Computed values

Experimentally, unstrained Li2MnSiO4 (Pmn21) has a volume of 10.52 Å³/atom (295 K, diffraction).
Task: estimate the DFT (PBEsol) result for Li2MnSiO4 [Fmm2] (+0.5% biaxial strain in the (100) plane).
Answer: V/N 10.4 Å^3/atom